DFT results

When VOF (P2_1/c) is calculated with r2SCAN+U, the shear modulus is 67 GPa and the Young's modulus is 176 GPa.
We ran r2SCAN on MgCu2SiTe4 (I-42m) and found that its shear modulus is 23 GPa and its Young's modulus is 60 GPa.
We ran r2SCAN+U on FeO (P4_2/mmc) and found that its shear modulus is 25 GPa and its Young's modulus is 71 GPa. As measured, FeO (cubic, Fm-3m) has a shear modulus of 46.8 GPa (single crystal, isotropic average from single-crystal constants, nonstoichiometric wüstite, zero-pressure value of linear fit, GHz ultrasonic interferometry).
When WCu3Y4O12 (P2_12_12) is calculated with r2SCAN+U, the shear modulus is 62 GPa and the Young's modulus is 161 GPa.
We ran r2SCAN on Mn5MoC3 (Cm) and found that its shear modulus is 90 GPa and its Young's modulus is 229 GPa.
We ran PBEsol on CrTiGe (P-62m) and found that its shear modulus is 81 GPa and its Young's modulus is 208 GPa.
When NiTe2O5 (Pnma) is calculated with r2SCAN+U, the shear modulus is 27 GPa and the Young's modulus is 70 GPa.
When Mn11IrPd6 (Pmm2) is calculated with r2SCAN, the shear modulus is 64 GPa and the Young's modulus is 164 GPa.
When CmCoAl (Imma) is calculated with r2SCAN, the shear modulus is 51 GPa and the Young's modulus is 128 GPa.
We ran r2SCAN on Hf2TiNbGa2 (Pmc21) and found that its shear modulus is 59 GPa and its Young's modulus is 154 GPa.
When GaIrSr (P4/nmm) is calculated with r2SCAN, the shear modulus is 34 GPa and the Young's modulus is 82 GPa.
When Ru16TaSi15 (Pmmm) is calculated with r2SCAN, the shear modulus is 127 GPa and the Young's modulus is 332 GPa.
When CuSbSe2 (P3m1) is calculated with r2SCAN+rVV10, the shear modulus is 25 GPa and the Young's modulus is 67 GPa. Experiment gives CuSbSe2 (Pnma) a Young's modulus of 53 GPa.
When MoFeSi2N4F2 (Cm) is calculated with r2SCAN+rVV10, the shear modulus is 59 GPa and the Young's modulus is 147 GPa.
When Ta4H3 (I-43d) is calculated with r2SCAN, the shear modulus is 60 GPa and the Young's modulus is 166 GPa.
We ran r2SCAN on AlBe2Co2 (P4/mmm) and found that its shear modulus is 135 GPa and its Young's modulus is 327 GPa.
We ran r2SCAN+rVV10 on ZnRbSb (P-6m2) and found that its shear modulus is 20 GPa and its Young's modulus is 49 GPa.
When fresnoite-type V3K2O8 is calculated with r2SCAN+U, the shear modulus is 19 GPa and the Young's modulus is 50 GPa.
When Nb8LaO14 (Pbam) is calculated with r2SCAN, the shear modulus is 106 GPa and the Young's modulus is 271 GPa.
We ran r2SCAN on RhCo3 (P6_3/mmc) and found that its shear modulus is 83 GPa and its Young's modulus is 222 GPa.
We ran r2SCAN on NiCuF8 (P2/c) and found that its shear modulus is 16 GPa and its Young's modulus is 41 GPa.
We ran r2SCAN+rVV10 on In2TeS5 (P1) and found that its shear modulus is 10 GPa and its Young's modulus is 27 GPa.
When ReW2CrSrNa3O12 (P2/c) is calculated with r2SCAN+U, the shear modulus is 108 GPa and the Young's modulus is 264 GPa.
When MoMnLiO4F (C2/c) is calculated with r2SCAN, the shear modulus is 26 GPa and the Young's modulus is 68 GPa.
We ran r2SCAN+U+rVV10 on V2FeO4 (Fd-3m) and found that its shear modulus is 53 GPa and its Young's modulus is 144 GPa.
When RuBaF6 (R-3) is calculated with r2SCAN, the shear modulus is 23 GPa and the Young's modulus is 58 GPa.
When AlPt2Mn2Si (P2_1/m) is calculated with r2SCAN, the shear modulus is 46 GPa and the Young's modulus is 123 GPa.
We ran r2SCAN on Gd3Y13O23 (P1) and found that its shear modulus is 62 GPa and its Young's modulus is 161 GPa.
When UNiO4 (I4_1md) is calculated with r2SCAN+U, the shear modulus is 49 GPa and the Young's modulus is 131 GPa.
When Zr2CaSrN2S2F2 (Pmm2) is calculated with r2SCAN, the shear modulus is 53 GPa and the Young's modulus is 133 GPa.
We ran r2SCAN on Y10B14O3 (P-3m1) and found that its shear modulus is 140 GPa and its Young's modulus is 326 GPa.
We ran r2SCAN+rVV10 on Si3BC3S (P-3m1) and found that its shear modulus is 71 GPa and its Young's modulus is 174 GPa.